Crystal  Symmetry  Case  Theory  Remark  Result  experimental value
orthorhombic HfZr$_2$N$_3$  Immm  under biaxial strain of +2% in the (100) plane, other dimensions fixed  PET-OMat-S (machine-learned potential)  -  energy relative to the unstrained cell 15.94 meV/atom; mean in-plane stress, positive in tension 10.27 GPa  -
zinc-blende ZnS  F$\bar{4}$3m  -  PBEsol  -  volume 19.2 Å³ per atom  volume = 19.84 Å³/atom (diffraction)
orthorhombic Al$_4$PAs$_3$  Amm2  under +5.4% shear between [001] and [010]  PBE  without LO-TO splitting  highest zone-center phonon frequency 402 cm⁻¹  -
hexagonal AgSn  P6$_3$/mmc  -  r2SCAN  -  density of states within about 0.2 eV of the Fermi level 0.356 states/eV per atom; mean Fermi velocity 11.58 10⁵ m/s; energy relative to the P3m1 structure -93.44 meV/atom  -
simple cubic Sn  -  -  PBEsol  -  density of states within about 0.2 eV of the Fermi level 0.602 states/eV per atom; mean Fermi velocity 13.08 10⁵ m/s  -
orthorhombic RuCoNiSi$_6$  Imm2  pressurized to 16 GPa  PBEsol  -  lattice constant a 3.684 Å; lattice constant b 5.450 Å; lattice constant c 11.20 Å; density 5.718 g/cm³; mean distance to the nearest neighbour 2.269 Å; shortest distance from Ni to its first shell of neighbours 2.272 Å  -
rhombohedral Ge$_3$Si$_7$  R3m  -  Tersoff (force field)  -  shear modulus (Hill average) 53.84 GPa; Young's modulus (Hill average) 134.8 GPa; elastic constant C11 172.6 GPa; elastic constant C12 55.42 GPa; elastic constant C13 44.80 GPa; elastic constant C33 180.7 GPa  -
hexagonal InCuSn$_2$  P$\bar{6}$m2  -  PET-OMat-S (machine-learned potential)  -  lowest optical phonon at the zone centre (negative if imaginary) 43.70 cm⁻¹  -
hexagonal WTiSi$_2$  P$\bar{6}$m2  -  PBEsol  -  volume 14.6 Å³ per atom  -
orthorhombic Pb$_2$ZrTiO$_6$  Pmm2  -  mBJ  doubtful  hole mass (harmonic mean over directions) 0.679 m_e  -
HfSeTe  -  free-standing 2D crystal, biaxial in-plane strain ε = +1.5%  PBEsol  -  work function 4.77 eV  -
rhombohedral Fe$_3$GaO$_6$  R3  +1% (0001) biaxial strain  LDA  -  net magnetic moment 0.50 μB per atom  -
orthorhombic Cd$_5$S$_4$Se  Imm2  -  PBEsol  -  volume 25.5 Å³ per atom  -
Ga3In3N4As2  Cm  -  PBE  -  computed band gap 0.00 eV  -
K2NaAlF6  Fm-3m  -2.25% biaxial strain in the (111) plane  LDA  -  energy relative to the unstrained cell 5.012 meV/atom; mean in-plane stress, positive in tension -2.977 GPa  -
tetragonal Li$_2$Ag$_3$  I4/mmm  under biaxial strain of +2.4% in the (001) plane, other dimensions fixed  PBEsol  -  mean distance to the nearest neighbour 2.730 Å; shortest distance from Li to its first shell of neighbours 2.718 Å; longest distance from Li to its first shell of neighbours 3.288 Å  -